Sc3Fe4Ge2Si2 (Immm) was studied in SOGGA (remark: not the ground state), where its formation energy per atom equals -0.70 eV per atom. Within HISS, the point defect In_Zn (next to 1 Co, 2 Mg and 9 Zn) in triclinic Zn11CoMg (P-1) (substituted fraction x = 1/22) is found to have a DOS near EF (about ±0.4 eV) of 0.261 states/eV per atom. A neutral Cu interstitial in InGa5As5Sb (Pm) (24-atom cell, from the pure elements) was studied in SCAN+rVV10 (remark: doubtful: it includes the strain energy of another functional's geometry), where its ΔEf equals 1.64 eV. Within r2SCAN, In2TeMoO8 (Cmmm) is found to have a length of lattice vector a of 6.681 Å, a unit-cell edge length b of 6.869 Å, a length of lattice vector c of 6.431 Å, a theoretical density of 6.540 g/cm³, an average nearest-neighbour interatomic distance of 1.998 Å and a shortest interatomic distance of 1.902 Å. Within vdW-DF2, Sb substituting for Si in Sc2Rh5B2Si (P4/mbm) (1 in 4) is found to have a DOS near EF (about ±0.4 eV) of 0.283 states/eV per atom. Within PBEsol, the (110) surface of CrRh (P4/mmm) (11.1 Å film) (remark: doubtful) is found to have a DOS near EF (about ±0.2 eV) of 1.247 states/eV per atom, a spin polarization near the Fermi level of 12.58 % and a highest spin magnetic moment among all atomic sites of 2.592 Bohr magnetons. The point defect Te_Se in tetragonal Sc5Se4 (I4/m) (substituted fraction x = 1/12) was studied in BEEF-vdW, where its DOS near EF (about ±0.4 eV) equals 0.877 states/eV per atom. Within PET-OMAD-S (machine-learned potential), the point defect Va_Ca (q = 0) in tetragonal Ga3AgAu4Ca2 (P-4m2) (30-atom supercell, referenced to the pure elements) is found to have a ΔEf of 3.09 eV. The (010) surface of orthorhombic CoMoNbTi (Imm2) (film thickness 8.5 Å) was studied in r2SCAN, where its DOS near EF (about ±0.2 eV) equals 1.064 states/eV per atom. Within r2SCAN, monoclinic AlNbO4 (C2/m) is found to have a length of lattice vector a of 12.13 Å, a unit-cell edge length b of 3.764 Å, a length of lattice vector c of 6.481 Å and a cell angle beta (conventional cell) of 107.8 degrees. Experiment gives it a = 12.156, b = 3.735, c = 6.489 Å (X-ray powder diffraction, on the paper's own axes). Within r2SCAN, the point defect Sb_Te (next to 3 Ba, 2 Ca and 1 Sr) in monoclinic CaSrBa2Te4 (P2/m) (substituted fraction x = 1/16) is found to have a calculated maximum gap around the Fermi energy of 1.125 eV and a calculated HOMO-LUMO energy gap ΔEHL of 0.332 eV. Si substituting for S in PtS (P42/m) (12.5% Si) was studied in HSE06, where its calculated maximum gap around the Fermi energy equals 0.891 eV and its calculated HOMO-LUMO energy gap ΔEHL equals 0.891 eV. When undoped PtS (P42/mmc) is measured, the band gap is 0.64 eV (thermal gap).